According to BEEF-vdW on rev-vdW-DF2 geometries, an ordered monolayer of the alkyne C10H18 (R-C≡CH → RCC* + ½ H2, R = octyl) on adsorbate-free Rh(111) surface (5.36 molecules per nm², 1 per cell) (remark: not checked against measurements) has a SAM formation energy per molecule vs the unfunctionalized surface and gas-phase precursor (negative if exothermic) of -1.97 eV and a work function of the bare surface of 5.36 eV.
At the PBEsol ΔSCF on r2SCAN+rVV10 geometries level, an O atom (bonded to C; accepting 3 H bonds from O) of intact adsorbed hexafluoroacetylacetone (enol) on hydroxylated hexagonal La2O3(0001), with 10.0 OH per nm² (coverage 0.83 per nm²) (remark: not checked against measurements; one of several forms of this termination; the surface is metastable, as it has a lower form; a bond of the surface opens; a little less sure, as it converged slowly) shows a shift in O 1s binding energy from O bonded to C in gaseous Hhfac of -4.17 eV.
According to LDA, Sr,Ta-codoped polar orthorhombic Hf0.5Zr0.5O2 (Pca2₁) with 6.25% Sr and 12.5% Ta on the cation sites (stress-free, one quasi-random Hf13Zr13Ta4Sr2O64 cell, single domain, axis 1 the long one and 3 along the polarization as counted from fluorite) (remark: not checked against measurements) has a piezoelectric strain coefficient d33 of -1.5 pm/V, a piezoelectric strain coefficient d31 of -1.4 pm/V, a piezoelectric strain coefficient d32 of -3.6 pm/V, a piezoelectric strain coefficient d15 of -0.4 pm/V, a piezoelectric strain coefficient d24 of 12.5 pm/V and a d33,f piezo coefficient of a clamped thin film (c-axis direction) of -3.13 pm/V.
At the HSE06 on r2SCAN geometries level, heavily tin-doped InAlP2 (P-4m2) with 12.5% indium-site substitution (1.4×10²¹ cm⁻³) (ordered alloy, periodic array of neutral dopants, at the undoped r2SCAN lattice, no spin-orbit coupling) (remark: not checked against measurements) shows a calculated forbidden energy gap of the dopant-free host of 2.266 eV.
According to PBE0-D3(BJ)//ωB97X-D3(BJ), the gas-phase ligand exchange Si(CH3)2(OCH3)2 + Al(CH3)3 → Si(CH3)3(OCH3) + Al(CH3O)(CH3)2 (remark: not checked against measurements) has a ΔH‡ (298 K, singlet path, vs. separated reactants) of 32.6 kJ mol⁻¹.
At the HSE06 level, a F–F defect pair (F_O–F_O) in zircon-type hafnium(IV) silicate (charge +1, spin 1/2, about C2 symmetry, nucleus: O with 1 Si at 1.63 Å and 2 Hf at 2.19 to 2.24 Å, 1.63 Å from the atom with the most spin, mean of 2 alike) (remark: this charge is never the stable one) shows a ¹⁷O isotropic hyperfine coupling constant of -38.3 MHz, a ¹⁷O anisotropic HFCC A_aniso (A∥ = A_iso + 2A_aniso) of -6.67 MHz, a spin-up minus spin-down electron count in the atom's Voronoi cell of 0.040 electrons, a s-projected spin magnetization within the atom's PAW sphere of 0.004 electrons and a p-orbital spin population in the atom's PAW sphere of 0.028 electrons.
At the HSE06 on r2SCAN geometries level, an O atom (bonded to 2 In and 1 Ga; 3.35 Å from the defect) at an O vacancy holding one H (charge +1; as H on metal; the missing O was bonded to 3 In; nearest metals In at 2.1 Å, In at 2.2 Å, In at 2.2 Å, In at 3.0 Å and In at 3.5 Å) in amorphous In-Ga-Zn oxide (In:Ga:Zn = 4:1:1) (remark: such values missed their lab check; a learned potential made the glass) shows a ¹⁷O QCC (C_Q) of 6.08 MHz.
According to r2SCAN, Ti interstitial in a-HfO2 (charge +1, mean over cells' lowest sites) (remark: a learned potential made the glass; an electronic state is unsure; charge or spin leaves the guest in some cells) has a Bader charge on the Ti atom of 1.54 e and a net magnetic moment (spin) of 1.5 μB.
According to HSE06 on r2SCAN geometries, a Ga atom (bonded to 4 O at 1.84 to 1.87 Å) in amorphous indium-gallium oxide (1:2 In:Ga) (defect-free, quenched sample 7) (remark: such values missed their lab check; a learned potential made the glass) has a C_Q (e²qQ/h) of ⁷¹Ga of 12.9 MHz.
At the HSE06 level, a H–Ga defect pair (H_i–Ga_Ge) in germanium (Ge) (in its lowest form at each charge) shows a ΔE^f (q = 0, hydrostatic, ΔV/V_0 = -1.5%) of 79 meV, a ΔE^f (q = 0, hydrostatic, ΔV/V_0 = +1.5%) of -77 meV, a formation energy relative to the unstrained crystal at +2% biaxial strain in the (001) plane, most stable orientation, defect charge 0 of -139 meV, a formation enthalpy change of the defect in charge state 0 with uniaxial loading along [110] to -1% strain, preferred orientation of 23 meV and a formation enthalpy change of the defect in charge state 0 with uniaxial loading along [110] to +1% strain, preferred orientation of -45 meV.
At the r2SCAN level, Zn at an interstitial site (Zn_i) in aluminium arsenide (AlAs) (in the lowest form on its migration path) (remark: not checked against measurements) shows a relaxation volume (charge state +2, electron reservoir at the VBM) of 12.6 Å3 and a relaxation volume for q = +2, E_F at the CBM of 6.3 Å3.
According to r2SCAN, a freestanding 1.84-nm-thick (100)-oriented thin film of niobium monophosphide (NbP) (I41md) (11 atomic layers) (remark: magnetic here, unlike the bulk, perhaps spuriously) has an optimized spacing between layers 1 and 2, counted from the top surface of 1.574 angstrom, an optimized spacing between layers 2 and 3, counted from the top surface of 1.704 angstrom and an optimized spacing between layers 3 and 4, counted from the top surface of 1.668 angstrom.
According to HSE06, Pt on Si's site next to Sb on Si's site in diamond cubic Si (Fd-3m) (in its lowest form at each charge) (remark: the spin is unsure) has a Fermi level above E_V at which the stable charge state changes between 0 and -1, for a hydrostatic volume change of -1.5% of 0.928 eV, a Fermi level above E_V at which the stable charge state changes between 0 and -1, for a hydrostatic volume change of +1.5% of 0.929 eV, a defect level (0/-1) above E_v with -2% biaxial strain in the (001) plane, in the energetically preferred orientation of 0.863 eV, a defect level (0/-1) above E_v with +2% biaxial strain in the (001) plane, in the energetically preferred orientation of 0.680 eV, a defect level E(0/-1) − E_v in the most stable orientation, uniaxially stressed along [110] to -1% strain of 0.852 eV and a defect level E(0/-1) − E_v in the most stable orientation, uniaxially stressed along [110] to +1% strain of 0.888 eV.
At the rev-vdW-DF2//r2SCAN+rVV10 level, the etch step (*N)SiF3 + H2S(g) → *NH + SiF3(SH)(g) (H2S breaking the last Si-N back bond; once the site has reacted with 2 HF; the site also has a dative bond) on β-Si3N4(0001) with NH2 and NH coverages of 6.0 and 6.0 nm⁻² (1.50 nm² cell) (remark: not checked against measurements; the reference surface relaxed to a lower form) shows a ΔE_ads prior to reaction (< 0 when bound) of -0.33 eV.
At the r2SCAN+rVV10 level, an N atom (in C8H21N2Si; bonded to 2 C and Si) of reacted SiH2(NEt2)2 (split into C8H21N2Si (on W) and H (on W)) on bare W(110) slab (coverage 0.67 per nm²) (remark: other products may be lower) shows a shortest N–C bond of 1.46 angstrom, a distance from N to its farthest bonded C neighbor of 1.47 angstrom, a d(N–Si) of 1.72 angstrom and a height above the topmost non-hydrogen atom of the adsorbate-free surface of 3.6 angstrom.
According to r2SCAN, a N–Be defect pair (N_As–Be_Ga) in gallium monoarsenide (GaAs) (charge -1, C3v symmetry, local vibrational mode: the 2nd highest of 4, shared by the defect's N and Be, 2-fold degenerate) has a harmonic wavenumber shift Δν for ¹⁵N-for-¹⁴N substitution at the defect's nitrogen atom of -11.7 1/cm.
At the r2SCAN on r2SCAN+rVV10 geometries level, a Cl atom (in Cl2OW; bonded to W) of reacted WOCl4 (split into Cl2OW (on Al and O) and 2 × Cl (on Al)) on clean α-Al2O3(0001) slab (coverage 0.73 per nm²) (remark: other products may be lower; less sure, as electrons probably drifted into a level that the hole pulls down) shows a Cl Bader charge (core-hole state, incl. hole charge) of 0.15 e and a Bader electrons gained by the adsorbate upon core-hole creation (overestimates the charge transfer) of 0.30.
At the HSE06 on r2SCAN geometries level, an O atom (bonded to 2 Ga and 1 Zn; 3.31 Å from the defect) at an O vacancy (charge 0; the missing O was bonded to 3 Ga; nearest metals Ga at 1.6 Å, Ga at 1.7 Å, Ga at 2.1 Å, Zn at 2.8 Å and Ga at 3.0 Å) in amorphous gallium-zinc oxide (5:1 Ga:Zn) (remark: such values missed their lab check; a learned potential made the glass) shows a ¹⁷O QCC (C_Q) of 4.87 MHz.
According to r2SCAN+rVV10//rev-vdW-DF2, C2H5(ads) on HfSi(210) (Si-term., b < c < a) (remark: the same calculation in rev-vdW-DF2 missed its lab check) has a formation energy (reference species: CH4(g), H2(g)) of 1.25 eV.
At the RPBE on r2SCAN+rVV10 geometries level, an MFM capacitor at 0 V (ferroelectric: tetragonal P4mm BaTiO3 (001), both electrodes: Pt (001)) (17 cation planes thick, ending in BaO, fcc Pt strained to fit the film, abrupt single-domain model, with Ca in place of all the outermost cations at its top interface, polarized away from the top interface, reached by spontaneous reversal from the opposite polarity) (remark: not checked against measurements) shows a shift of the top interface's electron barrier from the stoichiometric interface's (with the stoichiometric capacitor polarized the opposite way) of -0.09 eV.
At the r2SCAN level, palladium monosilicide (PdSi) (Pnma) (MnP-type structure, axes b < a < c) shows an a-axis lattice constant of 5.580 angstrom, a b of 3.454 angstrom and a lattice parameter c of 6.128 angstrom. In the lab, PdSi (Pnma) shows a = 5.617, b = 3.391, c = 6.153 Å (diffraction, on the paper's own axes).
According to DD-PBE0 on HSE06 geometries, a vacancy–Mn defect pair (V_Ga–Mn_Ga) in gallium mononitride (GaN) (charge -2, spin 3/2, about Cs symmetry, nucleus: Ga with 4 N at 1.94 to 1.95 Å, 3.2 Å from the atom with the most spin, mean of 2 alike, the lower in isotropic coupling's size of 2 such) (remark: may be spin-contaminated) has a C_Q(⁶⁹Ga) of -1.58 MHz and a spin-up minus spin-down electron count in the atom's Voronoi cell of 0.008 electrons.
At the rev-vdW-DF2 level, the elementary step *CH3OH → *CH2OH + *H on Ru(0001) in the presence of 1.9 adsorbed MeCp per nm² (1.59 nm² cell) (remark: this method missed its lab check on clean surfaces' barriers; the clean surface's cell may differ in width) shows a TS energy shift, covered minus clean surface, gas-referenced of 0.15 eV.
According to TASK on r2SCAN geometries, hafnium-doped Ga2O3 in the α (R-3c) phase (Hf on 3.12% of Ga sites, 1.3×10²¹ Hf atoms per cm³) (periodic array of neutral dopants, at the undoped r2SCAN lattice, no spin-orbit coupling) (remark: the same calculation in HSE06 missed its lab check) has a free-carrier optical mass for light polarised along c (rigid-band host, equal electron concentration) of 0.465 m_e and an optical effective mass perpendicular to the c axis (undoped host, rigid bands, same electron concentration) of 0.438 m_e.
According to r2SCAN+rVV10, a 6-layer stack of BN in Ab Bc Ca Ab Ca Bc stacking (sites lettered from the bottom, anions in capitals) (remark: not checked against measurements) has a V_2 − V_1 (mean electrostatic potential at each layer's atoms, layers numbered from the bottom) of 143.2 mV, a transferred electron density Δn from layer 1 (lower) to layer 2 (upper) of -3.27 ×10¹² cm⁻², a V_3 − V_2 (mean electrostatic potential at each layer's atoms, layers numbered from the bottom) of 126.7 mV, a transferred electron density Δn from layer 2 (lower) to layer 3 (upper) of -3.22 ×10¹² cm⁻², a V_4 − V_3 (mean electrostatic potential at each layer's atoms, layers numbered from the bottom) of 121.0 mV and a transferred electron density Δn from layer 3 (lower) to layer 4 (upper) of -3.26 ×10¹² cm⁻².
According to r2SCAN, F segregant at the O-terminated Rh(111)/SiO2(0001) coincidence interface (SiO2 as α-quartz) (one solute atom per 0.81 nm², matched at 13:4 surface cells, rotated by 13.9°, SiO2 strained by -1.5% and -1.5%) (remark: this method missed its lab check; an idealized interface, with no sites tried inside the SiO2; a lower, rearranged form isn't counted; the host has moments that may be an artifact; the fracture surfaces are metastable; the bare oxygen-rich face may have a lower form) has a Rice-Wang embrittlement energy per solute atom, signed negative for embrittlers and positive for cohesion enhancers, solute ending up on the Rh fracture surface of -1.20 eV and a Δ(2γ_int), solute on the Rh fracture surface of -0.24 J/m2.
At the G₀W₀@r2SCAN + r2SCAN relaxation energies level, a Ta atom occupying a Ga lattice site (Ta_Ga) in luzonite Ga0.75Al0.25As (P-43m) (an ordered alloy) (remark: spin-orbit coupling matters here, and is left out; less sure for a partly filled d or f shell; a charge may not be stable; not converged with the cell's size; not checked against measurements) shows a charge-state transition level (2+/+) referenced to the VBM of 0.42 eV.
According to r2SCAN+rVV10, the reaction Ge-Ge + H2S → Ge-SH + H-Ge of one molecule with one Ge-Ge bond in GeSe with an amorphous structure (mean over 3 typical bonds) (remark: barely checked against measurements; a learned potential made the glass; probably about 0.2 eV too low, to judge by coupled cluster on molecules; many such bonds gave no path; at some sites the attacked bond doesn't fully break; at some sites it includes a lasting rearrangement of the glass) has a transition state energy E_TS (referenced to the free gas and pristine glass) of 1.60 eV.
According to r2SCAN ΔSCF, a W atom (bonded to 2 O at 2.08 to 2.33 Å and 6 W at 2.68 to 3.22 Å; in the electrode's outer plane) in a stack of amorphous Al2O3 between W(110) electrodes (remark: atoms' shifts narrowly missed their lab check; one small model of the interface; the stack has a lower, rebuilt form) has a W 4f7/2 core-electron binding energy (CEBE) from the Fermi level, with one-line calibration to experiment of 31.50 eV and a W 4f binding energy shift relative to the average peak position in the electrode interior of 0.40 eV.
At the rev-vdW-DF2 level, P_O defect in a free-standing BiOCl monolayer (remark: a further charge may be stable) shows a thermodynamically stable charge state with the Fermi level at mid-gap of 2 e.
According to HSE06, a vacancy–Sn defect pair (V_In–Sn_Ga) in indium gallium zinc oxide (InGaZnO4) (P2/m) (with its cations ordered, on the In site with 6 O neighbours at a mean 2.19 Å, net spin 2 μB at charge 0 and 1 μB at charge -1) (remark: one charge is never the lowest (negative U); the same atoms are lower as another defect; such values missed their lab check) has a reorganization energy in charge state 0, from the optimized geometry of charge state -1 of 0.97 eV, a Huang–Rhys factor in charge state 0, starting from the geometry of charge state -1 of 30, a 1D effective phonon energy ħΩ, charge 0, 0/-1 CCD of 27 meV, a reorganization energy in charge state -1, from the optimized geometry of charge state 0 of 1.18 eV, a Huang–Rhys factor in charge state -1, starting from the geometry of charge state 0 of 33 and a 1D effective phonon energy ħΩ, charge -1, 0/-1 CCD of 32 meV.
At the r2SCAN+rVV10 level, a tetragonal-phase (P4mm) BaTiO3 (001) capacitor with a SrO-ended SrRuO3(001) lower electrode and a SrO-ended SrMoO3(001) upper electrode, shorted (17 cation planes thick, ending in TiO2, cubic perovskite SrRuO3 and cubic perovskite SrMoO3 strained to fit the film, abrupt single-domain model, polarized away from the top interface, at the interface that the polarization points away from) (remark: not checked against measurements) shows a N_contacts/A for Ti(film)–Sr(electrode) of 25.4 per nm², a smallest interatomic separation between film-side Ti and electrode-side Sr of 3.37 angstrom, an average contact length d_avg from titanium in the film to strontium in the electrode of 3.37 angstrom, a N_contacts/A for Ba(film)–Sr(electrode) of 6.4 per nm², a smallest interatomic separation between film-side Ba and electrode-side Sr of 3.88 angstrom and an average contact length d_avg from barium in the film to strontium in the electrode of 3.88 angstrom.